First-principles data

When a Ga-for-B substitution (Ga(B)) in hexagonal rhenium diboride (1 in 16) is calculated with PET-OMAD-S (machine-learned potential), the substitution energy is 3.41 eV.

We ran r²SCAN on the Ag-Al compound Ag3Al (space group Pmmn, #59) and found that its electronic density of states near the Fermi level (within about 0.2 eV) is 0.295 states/eV per atom.

We ran PBEsol on a Pt-for-Cu substitution (Pt(Cu)) in MoSi2-type Hf2Cu (space group I4/mmm, #139) (under -0.8% of biaxial strain in the (001) plane, 1 in 9) (remark: doubtful) and found that its c is 11.18 Å.

We ran PBEsol on TaNb2N3 (space group Amm2) and found that its theoretical band gap is 0.00 eV.

We ran r²SCAN+D4 on a nanosheet of MgAl2S4 (magnesium thioaluminate) (space group R-3m, #166) (2 layers) and found that its theoretical band gap is 2.53 eV. Measurements on bulk MgAl2S4 (Pnma) find a band gap of 4.33 eV (single crystal, 13 K, optical absorption).

We ran PBEsol on a (100) slab of cobalt nickel silicide Co2NiSi6 (space group I4/mmm, #139) (5.6 Å film) and found that its average nearest-neighbor distance is 2.285 Å, its z_max − z_min of the slab's atomic positions is 3.757 Å and its closest atom–atom distance is 2.267 Å.

When the (110) surface of LiAsSe2 (space group C2/m) (10.8 Å film) is calculated with PBEsol (remark: doubtful: the cells may differ in a second way, such as a distortion that only some of them made, so their differences needn't come from the stated change), the E_surf is 0.14 J m⁻².

When a (10-10) slab of Ni-In compound Ni2In3 (space group P-3m1, #164) (11.3 Å film) is calculated with PBE, the electronic density of states near the Fermi level (within about 0.2 eV) is 0.497 states/eV per atom.

When ordered AlSb0.5P0.5 (space group P-4m2, #115) is calculated with PBEsol, the mixing energy relative to AlP and AlSb in the F-43m structure is 70.39 meV per atom.

When the Mo-Ru compound MoRu3 (space group P63/mmc, #194) is calculated with PBE, the mean atomic volume is 14.2 Å3/atom.

When a (001) slab of B20 PtAl (space group P213, #198) (7.3 Å film) is calculated with r²SCAN (remark: doubtful: it includes the strain energy of another functional's geometry), the E_surf is 1.51 J m⁻².

We ran PET-OMat-S (machine-learned potential) on a neutral Ta self-interstitial (Ta(i)) in hafnium tantalum titanium silicide Hf3TaTi4Si8 (space group Pm, #6) (32-atom cell, from the pure elements) and found that its energy of formation is 5.04 eV.

We ran r²SCAN on a (110) slab of zinc-blende indium(III) phosphide (4.2 Å film) and found that its ionization potential (IP) is 5.61 eV. Measurements on it find an ionisation energy of 5.69 eV ((110) face, photoelectric threshold).

When the (11-20) surface of InGaMgO4 (space group R3m) (5.1 Å film) is calculated with PBE, the E_vac − E_CBM is 4.31 eV.

We ran rev-vdW-DF2 on C49 titanium disilicide and found that its electronic density of states near the Fermi level (within about 0.2 eV) is 0.271 states/eV per atom.

When a neutral O vacancy (site 1 of 4) in YNbO4 (space group P21) (24-atom cell, from the pure elements) is calculated with revPBE (remark: doubtful: it includes the strain energy of another functional's geometry), the energy of formation is 5.12 eV.